DFT results

BaPd2Sb2 (P4/mmm), +2% biaxial strain in the (001) plane / DFT-r2SCAN / density of states within about 0.2 eV of the Fermi level 0.333 states/eV per atom / energy relative to the unstrained cell 6.898 meV/atom / mean in-plane stress, positive in tension 2.269 GPa
Ge2SSe (Pm), +3% biaxial strain in the (001) plane / HSE06@PBE / calculated smallest direct gap 1.746 eV [measured: unstrained Ge2SSe (alloy, Pnma): smallest direct gap = 1.38 eV (polarised absorption and photoreflectance)]
Na6CS (P-6m2) / DFT-PBEsol / lattice constant a 4.772 Å / lattice constant c 8.553 Å / density 1.792 g/cm³ / mean distance to the nearest neighbour 2.640 Å
B5N2As3 (Imm2) / GFN1-xTB (tight binding) (remark: without LO-TO splitting) / highest zone-center phonon 883 cm-1
CdCrTe2 (R3m) / PET-OMat-S (machine-learned potential) / formation energy -0.14 eV/atom
GeTiO4 (P312), -0.5% biaxial strain in the (0001) plane / AM05 / calculated band gap 3.85 eV
WMoSe4 (P-6m2), on the lattice of WMoS4 / rev-vdW-DF2 (remark: without LO-TO splitting) / highest zone-center phonon 361 cm-1
Y2AlGaO6 (R3) / DFT-PBE / calculated smallest direct gap 3.535 eV
Na2CuP (Cmcm), +1.2% uniaxial strain along [100] / DFT-PBEsol / volume 19.4 Å³/atom [measured: unstrained Na2CuP (Cmcm): volume = 20.05 Å³/atom (diffraction)]
Pb2ZrRuO6 (R3m), on the lattice of Pb2ZrSnO6 / DFT-PBEsol / density of states within about 0.2 eV of the Fermi level 0.319 states/eV per atom / spin polarisation near the Fermi level -93.98 % / largest spin moment on one atom 1.375 μB
GaNbS2Se2, free-standing 2D crystal / PBEsol+SOC (remark: doubtful) / ionization potential 5.46 eV
SnGe2CO8 (Cmm2) / DFT-PBEsol / density 5.777 g/cm³ / mean distance to the nearest neighbour 1.662 Å / lattice constant a 5.655 Å / lattice constant b 6.279 Å / lattice constant c 6.540 Å / mean distance from the C site to its 6 nearest neighbours 1.883 Å
ZrTe2O8, sheet / HSE06@PBE / electron affinity 5.66 eV
Mg3ZnSe4 (C2/m) / MACE-MPA-0 (machine-learned potential) / shear modulus (Hill average) 38.08 GPa / Young's modulus (Hill average) 95.26 GPa / Poisson's ratio (Hill average) 0.251 / longitudinal speed of sound in a polycrystal 4.986 km/s / transverse speed of sound in a polycrystal 2.875 km/s / elastic Debye temperature 347.4 K
MnFeNi6 (P4/mmm), -1% biaxial strain in the (001) plane / MEAM (force field) / energy relative to the unstrained cell 1.788 meV/atom / mean in-plane stress, positive in tension -2.580 GPa
SnMgO2, free-standing 2D crystal, -2% biaxial strain in its plane / DFT-PBEsol / electron effective mass 0.68 m_e
GePS3 (Pc) / r²SCAN+rVV10 / formation energy -0.36 eV/atom
GeSi4 (R3m), +3.38% shear strain between [11-20] and [1-100] / DFT-PBEsol / mean distance to the nearest neighbour 2.353 Å / shortest distance from Ge to its first shell of neighbours 2.368 Å / longest distance from Ge to its first shell of neighbours 2.401 Å
In2ScGa2AlN6 (Cm), +1% uniaxial strain along [001] / DFT-PBEsol / longest distance from N to its first shell of neighbours 2.213 Å / mean transverse strain -0.310 %
CsGaTe2 (C2/c), -3% biaxial strain in the (010) plane / PBE+D3(BJ) (remark: doubtful) / hole mass (harmonic mean over directions) 0.865 m_e
fluorite-type NiSi2, -1.6% uniaxial strain along [001] / DFT (LDA) / calculated band gap 0.00 eV
wurtzite ZnSe, +0.75% biaxial strain in the (0001) plane / DFT-PBEsol / lattice constant a 4.009 Å / lattice constant c 6.510 Å / density 5.289 g/cm³ / mean distance to the nearest neighbour 2.448 Å / shortest distance from Zn to its first shell of neighbours 2.448 Å / longest distance from Zn to its first shell of neighbours 2.451 Å [measured: unstrained ZnSe (P63mc): a = 4.003, c = 6.54 Å (single crystal); unstrained ZnSe (wurtzite, P63mc): density = 5.26 g/cm³ (300 K)]
SrPbTi2O6 (Pmm2), -2.25% biaxial strain in the (010) plane / DFT-PBEsol / volume 11.8 Å³/atom
Nb4AsP3 (C2) / DFT-PBE / formation energy -0.94 eV/atom
dreyerite (BiVO4), +1.2% biaxial strain in the (001) plane / MACE-MPA-0 (machine-learned potential) / volume 15.1 Å³/atom [measured: unstrained BiVO4 (I41/amd): volume = 14.63 Å³/atom (diffraction)]
NiCl2 (C2/m) / optB86b-vdW (remark: not the ground state) / magnetic moment 0.00 μB/atom
rock-salt SnAs (Fm-3m) / DFT-PBE / mean Fermi velocity 13.90 10⁵ m/s
In2CS (R3m) / SevenNet-l3i5+D3(BJ) (machine-learned potential) / shear modulus (Hill average) 31.16 GPa / Young's modulus (Hill average) 82.28 GPa / elastic constant C11 142.3 GPa / elastic constant C12 59.47 GPa / elastic constant C13 36.07 GPa / elastic constant C33 140.7 GPa
FeBr3 (R-3), +2.4% biaxial strain in the (0001) plane / HSE03 / calculated smallest direct gap 1.924 eV / largest spin moment on one atom 4.027 μB [measured: unstrained FeBr3 (R-3): ordered moment = 4.9 μB (single crystal, for Fe, 4.8 K, single-crystal neutron diffraction)]
Sc4In2GaAlN8 (Cm), +3% uniaxial strain along [010] / DFT-PBEsol / volume 11.2 Å³/atom
Pt2AgZn (Pmmm), +2% biaxial strain in the (100) plane / DFT-PBEsol / lowest optical phonon at the zone centre (negative if imaginary) 69.10 cm⁻¹
Pb3HfTi2O9 (Cmmm) / DFT-r2SCAN (remark: doubtful) / hole mass (harmonic mean over directions) 0.503 m_e